DFT results

crystal & symmetry & case & method & remark & result & measured \\
\hline
ZrS & #129 & -1% isotropic strain within the (100) plane & PET-MAD-S 1.6 (machine-learned potential) & - & energy relative to the unstrained structure 1.311 meV per atom; mean in-plane stress σ_∥ (positive = tensile) -1.264 GPa & - \\
Rb₄Pd₃Ni₃S₈ & #5 & +2% isotropic strain within the (001) plane & r2SCAN meta-GGA & doubtful & harmonic average of the effective mass of holes over crystal directions 2.671 m_e & - \\
Ta & Fm-3m & - & vdW-DF & - & near-Fermi-level density of states (DOS, window half-width ≈ 0.2 eV) 1.228 states/eV per atom; Fermi-surface average of v_F 5.570 10⁵ m/s & - \\
AgInTe2 & I-42d & - & PET-OMat-S (machine-learned potential) & without LO-TO splitting & highest-frequency Γ mode without LO–TO splitting 153 cm-1 & highest zone-centre phonon 168 cm⁻¹ (far-infrared reflectivity) \\
VWN₂ & #44 & ε_[001] = +2.4%, uniaxial & DFT (PBE) & - & a-axis length 2.816 Å; unit-cell parameter b 5.500 Å; c-axis lattice parameter 4.997 Å; density ρ 11.28 g/cm^3; mean nearest-neighbour distance 2.137 Å; shortest V–X distance (X in the first shell) 2.144 Å & - \\
MgCu₂Se₂ & #115 & ε_[100] = +1%, uniaxial & PBE+D3(BJ) & - & atomic volume 19.4 Å^3/atom & - \\
orthorhombic CaCl₂ & #58 & ε_biax = +2.4% in the (010) plane, all other strains zero & DFT (PBE) & - & wavenumber of the lowest-lying optical phonon at the Brillouin zone centre (negative if imaginary) 33.41 cm-1; mean high-frequency relative permittivity 2.682; polarization-averaged long-wavelength refractive index 1.638 & unstrained CaCl2 (Pnnm): refractive index 1.52 (at 589 nm, 298 K) \\
B2 ScAg & #221 & - & WC & - & near-Fermi-level density of states (DOS, window half-width ≈ 0.2 eV) 0.864 states/eV per atom; Fermi-surface average of v_F 4.274 10⁵ m/s & - \\
In & #67 & 1 GPa & vdW-DF2 & - & atomic volume 32.3 Å^3/atom & In (I4/mmm) at ambient pressure: volume 26.14 Å³/atom (diffraction) \\
InGaSeTe & #160 & -1.2% isotropic strain within the (0001) plane & HSE06@PBE & - & calculated energy gap 1.16 eV & - \\
BaCaNb₂O₆ & #225 & - & vdW-DF-cx & - & atomic volume 13.3 Å^3/atom & - \\
BaZrO₃ & #140 & ε_[001] = -1%, uniaxial & DFT (PBEsol) & doubtful & shortest Ba–X distance (X in the first shell) 2.869 Å; distance from barium to the furthest atom in its first coordination sphere 3.030 Å & - \\
ordered Ga₀.₈Al₀.₂P & #160 & - & DFT (PBEsol) & - & conduction-band effective mass 0.38 m_e & - \\
Cd2P2O7 & C2/m & - & DFT (PBEsol) & - & atomic volume 12.6 Å^3/atom & Cd2P2O7 (P-1): volume 12.12 Å³/atom (292 K, diffraction) \\
CuAu-ordered Ga₀.₅Al₀.₅As & - & - & DFT (PBEsol) & doubtful & mean high-frequency relative permittivity 11.62 & - \\
ordered Hg₀.₅Zn₀.₅Se & #156 & +1.6% isotropic strain within the (101̄0) plane & DFT (PBEsol) & - & energy relative to the unstrained structure 3.322 meV per atom; mean in-plane stress σ_∥ (positive = tensile) 1.359 GPa & - \\